Simulation summary

Task: estimate the DFT-r2SCAN result for HfTa2Ge2Si4 [C222].
Answer: cell length a 4.893 Å, b 8.444 Å, cell length c 6.710 Å, ρ 9.560 g/cc and avg. NN distance rNN 2.591 Å

Task: estimate the TM result for costibite cobalt antimony sulfide.
Answer: mean atomic volume 16.6 Å³ per atom
In the lab, CoSbS (Pmn21) shows a volume of 17.15 Å³/atom (diffraction).

Task: estimate the optB88-vdW result for AcScSO6 [P312].
Answer: average electron effective mass 0.55 m0

Q: What does DFT-PBEsol give for MnFe2Co [R-3m] (remark: doubtful)?
A: The B0 is 224 GPa.

Q: What does DFT-HSE06 give for Li2InAlTe4 [I-4]?
A: The mean atomic volume is 31.6 Å³ per atom.

Task: estimate the PET-OMAD-S (machine-learned potential) result for MgHfIrAl [F-43m].
Answer: polycrystalline longitudinal sound velocity 4.443 km s⁻¹, transverse sound velocity vt of the polycrystalline aggregate 2.159 km s⁻¹ and Debye temperature from elastic constants 285.2 K

Task: estimate the DFT (LDA) result for NiGeN2 [P63/mmc].
Answer: mean atomic volume 9.9 Å³ per atom

Task: estimate the DFT-r2SCAN result for Ta2CO [P4/mmm] (on the lattice of Zr2CO).
Answer: avg. NN distance rNN 2.315 Å and average of the 6 shortest interatomic distances from the Ta site 2.321 Å